formula & space group & system & method & remark & maximum atom-resolved spin moment [μB] & experiment \\
\hline
UFe4Al8 & No. 12 & neutral H_i center, 26-atom supercell & LDA & doubtful: the result may have an error that comes from the set-up or the analysis & 1.234 & - \\
UNCl & No. 129 & - & r2SCAN & - & 1.994 & - \\
SiO2 & No. 1 & Nb_Si center (site 2 of 4), with 25% niobium & HSE06 & doubtful: differences from other cells or methods may come from unequal k-meshes, smearings or other settings & 0.443 & - \\
MnO2 & Fd-3m & - & N12-SX & not the ground state & 2.715 & MnO2 (P42/mnm): ordered moment = 2.34 μB (for Mn) \\